Simulation summary

r²SCAN predicts that the (10-11) surface of Re2TiW [R-3m, no. 166] has a work function of 3.8 eV.
r2SCAN+rVV10 with the gap of HSE06, with independent particles predicts that ordered In0.8Ga0.2N [P42/mnm, no. 136] (gap: HSE06, wavelength: 193, period: 100, width: 30, height: 170) has a thin-film refractive index (n) at λ = 193 nm of 2.21 and an optical constant k of the film at 193 nm of 1.15.
r²SCAN gives the (0001) surface of LiPd2Be15 [R-3m] a surface formation energy of 2.1 J m-2.
HSE predicts that O8Pt2SnZn2 [Pm, no. 6] has a calculated energy gap of 2.4 eV.
r²SCAN gives CaH2 [P42/mnm, no. 136] a volume of 16 Å^3/atom. Experiment gives CaH2 (Pnma) a volume of 12.23 Å³/atom (293 K, diffraction).
r²SCAN predicts that the (11-21) surface of B6Sc2Ta [P6/mmm, no. 191] has a work function of 4.1 eV.
r²SCAN predicts that GaLiO6Ti2 [C2/m, no. 12] has an electronic contribution to the dielectric constant from r2SCAN of 4.43.
r²SCAN predicts that La3PS2 [Immm, no. 71] has a reflectance difference between polarizations at 633 nm of 0 points, a mean interband contribution to Im ε between 800 and 2500 nm of 1.6, a mean absorption cross section per unit volume of a small sphere in water at wavelengths from 700 to 1350 nm of 31.8 μm² per μm³ and a mean absorption cross section per unit volume of a small sphere in water at wavelengths from 400 to 700 nm of 12.5 μm² per μm³.
r²SCAN gives B4MgN4Sc5 [R-3m, no. 166] a magnetization M of 0.0 Bohr magnetons per atom.
r²SCAN predicts that the (0001) surface of B6CdO13Zn3 [R3m, no. 160] (remark: may be polar) has a surface formation energy of 1.3 J m-2.
r²SCAN gives CsGaHgSe3 [C2/c, no. 15] a magnetization M of 0.0 Bohr magnetons per atom.
HSE gives Al2As4SeSnZn2 [I-4m2, no. 119] a calculated direct band gap of 0.81 eV.